When TlAlSiO4 in P21/c is calculated with r2SCAN, the net magnetization is 0.00 Bohr magnetons per atom.
In experiments on SmPd2Al3 (P6/mmm), the saturation moment per atom is 0.02667 μB (single crystal, 1.9 K, SQUID magnetometry). We ran r2SCAN on hexagonal SmPd2Al3 in P6/mmm (remark: 4f moments left out) and found that its net magnetization is 0.00 Bohr magnetons per atom.
We ran r2SCAN on zirconium tin carbide MAX phase and found that its net magnetization is 0.00 Bohr magnetons per atom.
We ran r2SCAN on Ce5Ga2Ge in I4/mcm (remark: the magnetic order is undecided) and found that its net magnetization is 0.91 Bohr magnetons per atom.